Computed values

[PET-MAD-S 1.6 (machine-learned potential)] hexagonal Pt6GeGaSi (P-6, no. 174) (remark: doubtful: the cell and its end members may not have kept one structure): energy of mixing from Pt6GeSi2 and Pt6GeGa2 in the P-6 structure = -21.52 meV/atom
[DFT (LDA)] orthorhombic ordered Zr0.5Ti0.5Si2(010) (Amm2, no. 38), 5.4-Å-thick slab (remark: doubtful: it includes the strain energy of another functional's geometry): surface energy = 2.33 J/m2
[optB86b-vdW] rhombohedral carbon (R-3m, no. 166), isolated sheet, number of layers: 1: cleavage energy = 0.39 J/m2
[DFT (r2SCAN)] ordered MoS1.5Te0.5, isolated sheet: ionization energy = 5.60 eV
[DFT-PBEsol] wurtzite indium mononitride(11-20), 7.1-Å-thick slab: calculated smallest direct gap = 0.600 eV; vs measured: bulk InN (P63mc): band gap = 0.69 eV
[DFT (r2SCAN)] rhombohedral HfNi3(0001) (R-3m, no. 166), 6.3-Å-thick slab: density of states within about 0.2 eV of the Fermi level = 0.872 states/eV per atom
[DFT (r2SCAN)] tetragonal tin(IV) oxide (P4_2/nmc, no. 137): volume = 11.4 Å³/atom; vs measured: SnO2 (P42/mnm): volume = 11.91 Å³/atom (diffraction)
[DFT-PBE] CsK2Na (P4/mmm): formation energy = 0.02 eV/atom
[r²SCAN+rVV10] monoclinic Te5Se(100) (C2, no. 5), 5.9-Å-thick slab (remark: doubtful: the cell's symmetry or starting geometry may have kept it from a lower structure): surface energy = 0.52 J/m2
[DFT (LDA)] monoclinic ordered TiSnS3.5Se0.5 (Cm, no. 8), isolated sheet, number of layers: 1 (remark: doubtful: it includes the strain energy of another functional's geometry): formation energy = -0.87 eV/atom
[HSE06@PBE] Na2HF (P4/mmm), (110) surface, 9.4 Å film: electron affinity = 0.69 eV
[DFT (r2SCAN)] monoclinic TaVSb2O10 (Cm, no. 8): hole mass (harmonic mean over directions) = 2.199 m_e
[DFT-PBE] cobalt metal, thin film exposing the (0001) face, ca. 10 Å thick, outermost cobalt exchanged for nickel: work function = 4.95 eV
[DFT-PBE] Sn5Ge11 (Pmm2), Ga substituting for Sn (site 1 of 3), 1 in 10: density of states within about 0.4 eV of the Fermi level = 0.116 states/eV per atom
[PBE0@PBE] Zn2SSe (Cm), (010) surface, 9.7 Å film: electron affinity = 2.92 eV
[DFT-PBEsol] monoclinic SnHfSiO6 (P2, no. 3): formation energy = -2.50 eV/atom